r²SCAN predicts that Ba1 Hf1 N2 (space group P4/nmm, #129) has a low-frequency dielectric constant of 27.7.

r²SCAN gives AgAlS2 (space group R-3m) a lowest optical phonon frequency at Γ (imaginary shown as negative) of 67.23 cm⁻¹.

PBEsol+D3(BJ)-ATM gives Br1 H2 K3 (space group P-3m1, #164) a C33 of 25.44 GPa, a C44 of 14.19 GPa, a Poisson's ratio (Voigt–Reuss–Hill average) of 0.233, a polycrystalline longitudinal sound velocity of 3.647 km s⁻¹, a shear sound speed (polycrystalline) of 2.151 km s⁻¹ and a Debye temperature from elastic wave velocities of 243.0 K.

PBEsol gives Na2CuBi (space group Cmcm) a volume per atom of 25.1 A^3/atom.

PBEsol gives Cu2SnGaP4 (space group I-4) an electronic density of states near the Fermi level (within about 0.2 eV) of 0.469 states/eV per atom, an arithmetic mean of the Voigt and Reuss shear moduli of 11.34 GPa, an E<sub>VRH</sub> of 32.60 GPa, a C11 of 91.41 GPa, a C12 of 88.88 GPa and a C13 of 78.89 GPa.

PET-OMAD-S (machine-learned potential) predicts that S1 Se2 Te1 Zn4 (space group I-42m, #121) (under uniaxial strain of -1% in the [001] direction) has an E<sub>strain</sub> of 0.308 meV/atom and a uniaxial stress σ (positive in tension) of -0.428 GPa.

HSE06 predicts that Ba2 F1 In1 O3 (space group P4/nmm, #129) (biaxially strained by +2% in the (001) plane, cell otherwise fixed) has a calculated energy gap of 3.44 eV. Measurements on unstrained Ba2 F1 In1 O3 (P4/nmm) find a band gap of 4.28 eV (powder, diffuse reflectance).

PET-MAD-S 1.6 (machine-learned potential) gives Zr2Ta2C3Si (space group Imm2) an arithmetic mean of the Voigt and Reuss shear moduli of 75.91 GPa, an E<sub>VRH</sub> of 204.4 GPa, a Poisson's ratio (Voigt–Reuss–Hill average) of 0.346, a polycrystalline longitudinal sound velocity of 5.869 km s⁻¹, a shear sound speed (polycrystalline) of 2.847 km s⁻¹ and a Debye temperature from elastic wave velocities of 400.2 K.

r²SCAN predicts that Ba1 Cr1 F6 (space group R-3m, #166) (+1% isotropic strain within the (0001) plane) (remark: doubtful: the run may have ended in a false, metastable or unconverged electronic or spin state) has a lowest optical phonon frequency at Γ (imaginary shown as negative) of -631.2 cm⁻¹.

mBEEF predicts that Rh1 Ru1 Sc1 Zr1 (space group F-43m, #216) has an electronic density of states near the Fermi level (within about 0.2 eV) of 0.351 states/eV per atom.

HISS predicts that TiAgZnCd (space group P4mm) has a calculated energy gap of 0.00 eV.

PBEsol predicts that N3 Ti1 W2 (space group Cm, #8) has a volume per atom of 9.8 A^3/atom.

HSE12 predicts that Ag2 Ga2 La1 Sr1 (space group P-3m1, #164) (remark: doubtful: it relaxed to a cell whose proportions differ from the given one's by over 8%) has a volume per atom of 25.4 A^3/atom.

PBEsol predicts that B1 In1 N4 Sc2 (space group Pm, #6) has a conduction-band effective mass of 0.20 mₑ.

r2SCAN+rVV10 predicts that Ag1 Al3 Co2 (space group P4/mmm, #123) has a ρλ figure of merit for c-axis transport of 11.23 10⁻¹⁶ Ω m².

LDA predicts that TiMoS4 (space group R3m) has a lowest optical phonon frequency at Γ (imaginary shown as negative) of 39.69 cm⁻¹.